Computed values

| formula | symmetry | system | method | remark | highest zone-center phonon [cm-1] | observed |
|---|---|---|---|---|---|---|
| Pd2GeSi | Pmn21 | - | SevenNet-l3i5 (machine-learned potential) | without LO-TO splitting | 326 | - |
| cubic CoTi | Pm-3m, cubic | at 6 GPa | PBEsol | doubtful; without LO-TO splitting | 243 | - |
| cubic RbBr | Pm-3m, cubic | biaxial ε$_{∥}$ = +2%, (001) plane | PBEsol+D3(BJ) | without LO-TO splitting | 84 | RbBr (Fm-3m): highest zone-centre phonon = 88 cm⁻¹ (film, far-infrared transmission) |
| CdTiO2S | P4/mmm | - | MACE-MPA-0 (machine-learned potential) | without LO-TO splitting | 438 | - |
| hexagonal Sn$_{2}$N$_{2}$S | P6$_{3}$/mmc, hexagonal | - | r2SCAN | without LO-TO splitting | 590 | - |
| rhombohedral MoCoAl$_{4}$ | R-3m, rhombohedral | - | PET-OMat-S (machine-learned potential) | doubtful: it relaxed to a cell whose proportions differ from the given one's by over 8%; without LO-TO splitting | 381 | - |
| trigonal InAlSb$_{2}$ | P3m1, trigonal | - | PBEsol | without LO-TO splitting | 305 | - |
| rhombohedral AuInO$_{2}$ | R-3m, rhombohedral | - | MACE-MPA-0 (machine-learned potential) | without LO-TO splitting | 532 | - |
| SnSi3Ge4 | Pmm2 | - | PBE | without LO-TO splitting | 390 | - |
| tetragonal In$_{2}$AlP$_{2}$As | I-4m2, tetragonal | - | LDA | without LO-TO splitting | 402 | - |
| cubic SrTiO3 | Pm-3m | - | PBEsol | without LO-TO splitting | 536 | highest zone-centre phonon = 544 cm⁻¹ (cubic perovskite, single crystal, 300 K, infrared ellipsometry) |
| HgZnTe2 | P-4m2 | - | PBE+D4 | without LO-TO splitting | 143 | - |